Calculated properties

PET-MAD-S 1.6 (machine-learned potential) gives Zr2Si (P-62m) a volume of 20 Å³/atom. In the lab, Zr2Si (I4/mcm) shows a volume of 19.29 Å³/atom (diffraction). PET-MAD-S 1.6 (machine-learned potential) gives Rb<sub>2</sub>SeCl<sub>4</sub>IBr (No. 107) a volume of 32 Å³/atom. DFT (r2SCAN) predicts that Cd<sub>2</sub>Si<sub>2</sub>P<sub>3</sub>As (No. 5) has a volume of 22 Å³/atom. sX-LDA gives PdRb<sub>2</sub>H<sub>2</sub> (No. 139) a volume of 22 Å³/atom. MACE-MPA-0 (machine-learned potential) predicts that NaLi2AgI4 (I-42m) (-3% uniaxial strain along [110]) has a volume of 37 Å³/atom. hybrid DFT (HSE06) predicts that BeMgSrN<sub>2</sub> (No. 107) has a volume of 15 Å³/atom. DFT (r2SCAN) predicts that ordered GaAs<sub>0.5</sub>Sb<sub>0.5</sub> (No. 8) has a volume of 26 Å³/atom. r2SCAN+SOC predicts that Li3Zn (P4/mmm) has a volume of 17 Å³/atom. DFT (PBEsol) predicts that AlHg<sub>2</sub>CuSe<sub>4</sub> (No. 82) has a volume of 25 Å³/atom. rVV10 predicts that HfSnS2Te2 (P3m1) has a volume of 28 Å³/atom. DFT (r2SCAN) predicts that InAlY<sub>2</sub>O<sub>6</sub> (No. 14) has a volume of 12 Å³/atom. DFT (PBEsol) gives HgAg<sub>2</sub>Br<sub>2</sub>I<sub>2</sub> (No. 1) (ε<sub>biax</sub> = +1.5% in the (010) plane) a volume of 34 Å³/atom. PET-OMat-S (machine-learned potential) predicts that Pb2MgSSe2 (Imm2) has a volume of 26 Å³/atom. r2SCAN+D3(BJ) gives ZrHf2SSe5 (P3m1) a volume of 25 Å³/atom. DFT (r2SCAN) predicts that BiInTi<sub>6</sub> (No. 187) has a volume of 18 Å³/atom. vdW-DF predicts that Tl<sub>2</sub>AlZn<sub>3</sub>Y<sub>3</sub>La<sub>3</sub> (No. 44) has a volume of 28 Å³/atom. DFT (PBEsol) gives RuTa<sub>2</sub> (No. 139) a volume of 16 Å³/atom. DFT-LDA predicts that IrW<sub>3</sub> (No. 223) has a volume of 15 Å³/atom. PET-OMat-S+D3(BJ) (machine-learned potential) gives KScS2 (P-3m1) a volume of 23 Å³/atom. Experiment gives KScS2 (R-3m) a volume of 22.76 Å³/atom (292 K, diffraction). DFT (PBEsol) gives PtNb (No. 38) (+1% axial strain in the [001] direction) a volume of 16 Å³/atom. HISS gives Al<sub>3</sub>Ag<sub>4</sub> (No. 71) a volume of 17 Å³/atom. optB88-vdW predicts that Rh<sub>2</sub>NiScB<sub>2</sub> (No. 66) has a volume of 12 Å³/atom. DFT (r2SCAN) gives W2Mo3 (Fmmm) a volume of 16 Å³/atom. DFT (PBEsol) gives WSiC<sub>2</sub> (No. 31) a volume of 11 Å³/atom. DFT (r2SCAN) predicts that TiNbAu (P4/nmm) has a volume of 17 Å³/atom. DFT (r2SCAN) predicts that NiSr<sub>2</sub>BaO<sub>4</sub> (No. 15) (2.5 GPa) has a volume of 16 Å³/atom. r2SCAN+SOC predicts that In<sub>2</sub>Sc<sub>3</sub>YN<sub>6</sub> (No. 10) has a volume of 12 Å³/atom. DFT (PBEsol) predicts that Al<sub>2</sub>InLi<sub>3</sub>Se<sub>6</sub> (No. 82) has a volume of 24 Å³/atom. HSE12 gives ZnAg<sub>2</sub>SiO<sub>4</sub> (No. 7) (+1% axial strain in the [001] direction) a volume of 13 Å³/atom. As measured, unstrained ZnAg2SiO4 (Pc) has a volume of 12.98 Å³/atom (diffraction). DFT (r2SCAN) gives RhYTe (No. 216) (ε<sub>biax</sub> = -0.8% in the (111) plane) a volume of 23 Å³/atom. DFT-LDA gives NbAgO<sub>3</sub> (No. 99) a volume of 12 Å³/atom. In experiments on NbAgO3 (Pbcm), the volume is 12.15 Å³/atom (292 K, diffraction). HSE06+D3 predicts that MgAl2Se4 (R-3m) has a volume of 24 Å³/atom.